Pd2Ga (space group Pnma); DFT-LDA; average volume per atom: 13.9 Å³ per atom; vs experiment: volume = 14.54 Å³/atom (diffraction)
K₂Mo₃O₁₀ (space group C2/c); PBE+D3 (remark: of the electrons alone, at long wavelengths); refractive index: 1.81; refractive index anisotropy (Δn): 0.103